Simulation summary

Compound & Space group & Case & Method & Remark & Result & measured \\
\hline
CaAl2C2 & P-3m1 & - & GGA-PBEsol & - & electron effective mass 0.38 m_e & - \\
NiAs-type ScTe & - & -1% (11$\bar{2}$0) biaxial strain & r²SCAN & - & mean atomic volume 25 Å³ per atom & - \\
InCuS$_2$ & #156 & in the unit cell of YCuS$_2$ & r²SCAN & - & min. optical phonon freq. at Γ (imag. as negative) 65.91 1/cm & - \\
SrCN2 & C2/m & - & HSE & - & calculated energy gap 4.3 eV & - \\
CN$_2$OS$_2$ & #19 & P = 4 GPa & PBEsol+D3 & - & mean atomic volume 13 Å³ per atom & - \\
Sc$_3$GaAl$_2$N$_6$ & #164 & - & r²SCAN & - & mean atomic volume 10 Å³ per atom & - \\
MgHgTe$_2$ & #115 & in the unit cell of CdHgTe$_2$ & r²SCAN & - & mean distance to the closest neighbouring atom 2.831 Å; mean distance between the magnesium site and the 4 closest atoms 2.818 Å & - \\
alpha-PbO2-type GeO$_2$ & #60 & - & LMBJ & - & calculated energy gap 4.2 eV & GeO2 (rutile, P42/mnm): band gap 4.68 eV (10 K, optical absorption) \\
chalcopyrite CuGaS$_2$ & #122 & +0.75% (001) biaxial strain & PET-MAD-S 1.6 (machine-learned potential) & - & min. optical phonon freq. at Γ (imag. as negative) 73.49 1/cm & - \\
Ag$_2$BiAsO$_6$ & #5 & - & HISS & - & mean atomic volume 14 Å³ per atom & - \\
CuCNSe & #186 & - & GGA-PBEsol & - & formation energy per atom 0.3 eV per atom & - \\
PbCdS2 & R-3m & - & r²SCAN & without LO-TO splitting & ω$_{max}$(Γ) 257 1/cm & - \\
Ru$_2$CuAg & #47 & - & PET-OMAD-S (machine-learned potential) & - & mean atomic volume 14 Å³ per atom & - \\
Ag$_2$CdPbS$_4$ & #121 & - & GGA-PBEsol & without LO-TO splitting & ω$_{max}$(Γ) 283 1/cm & - \\
CaGa$_2$Se$_4$ & #111 & - & TM & - & electron effective mass 0.20 m_e & - \\
Ge$_3$S$_2$Se$_4$ & #164 & - & HSE & doubtful & calculated energy gap 0.4 eV & - \\